strontium tin oxide (R-3)
functional: PBE+D3
cell volume per atom: 15.3 A^3/atom
experimental value: SrSnO3 (Pnma): volume 13.07 Å³/atom (diffraction)